| Formula | Symmetry | System | Theory | Result | measured |
|---|---|---|---|---|---|
| MnFe2Ni9 | Cmmm | +1.6% biaxial strain in the (001) plane | DFT (PBEsol) | lattice constant a 5.027 Å; lattice constant b 15.07 Å; lattice constant c 3.431 Å; density 8.878 g/cm³; mean distance to the nearest neighbour 2.458 Å; shortest distance from Mn to its first shell of neighbours 2.488 Å | - |
| Ba5Co2BiO10 | Cm | - | PBE+U | lattice constant a 7.916 Å; lattice constant b 7.917 Å; lattice constant c 10.50 Å; β of the conventional cell 112.1 ° | - |
| open-framework elemental silicon (Si24) | Cmcm | uniaxial strain ∥ [010]: -1.2% | DFT (PBE) | lattice constant a 3.860 Å; lattice constant b 10.62 Å; lattice constant c 12.78 Å; density 2.136 g/cm³; mean distance to the nearest neighbour 2.340 Å; shortest distance from Si to its first shell of neighbours 2.330 Å | Si (Cmcm): a = 3.815, b = 10.684, c = 12.628 Å (single crystal, 100 K, single-crystal X-ray diffraction, on the paper's own axes); unstrained Si (Si24, Cmcm): density 2.163 g/cm³ |
| tetragonal Bi2Pd | - | under biaxial strain of -1.2% in the (001) plane | PBE+D3(BJ) | lattice constant a 3.334 Å; lattice constant c 12.88 Å; density 12.17 g/cm³; mean distance to the nearest neighbour 2.963 Å; shortest distance from Pd to its first shell of neighbours 2.963 Å; longest distance from Pd to its first shell of neighbours 2.963 Å | unstrained Bi2Pd (tetragonal beta phase, I4/mmm): a = 3.369, c = 12.98 Å (single crystal, X-ray diffraction); unstrained Bi2Pd (β, I4/mmm): density 11.87 g/cm³ (X-ray density) |
| FeCoSn2 | P2/m | - | DFT (PBEsol) | lattice constant a 5.112 Å; lattice constant b 4.259 Å; lattice constant c 9.212 Å; density 8.748 g/cm³; mean distance to the nearest neighbour 2.570 Å; β of the conventional cell 90.24 ° | - |
| EuTa2Nb4O16 | Amm2 | - | PBE+U | lattice constant a 3.907 Å; lattice constant b 10.54 Å; lattice constant c 14.96 Å | - |
| CoCu3 | Cmmm | +3% uniaxial strain along [100] | DFT (PBEsol) | lattice constant a 5.205 Å; lattice constant b 7.037 Å; lattice constant c 2.458 Å; density 9.206 g/cm³; mean distance to the nearest neighbour 2.458 Å; shortest distance from Cu to its first shell of neighbours 2.458 Å | - |
| BaSrPt10 | P6/mmm | under biaxial strain of +1% in the (0001) plane | DFT (PBE) | lattice constant a 5.593 Å; lattice constant c 8.700 Å; density 15.33 g/cm³; mean distance to the nearest neighbour 2.792 Å; shortest distance from Ba to its first shell of neighbours 3.229 Å; longest distance from Ba to its first shell of neighbours 3.548 Å | - |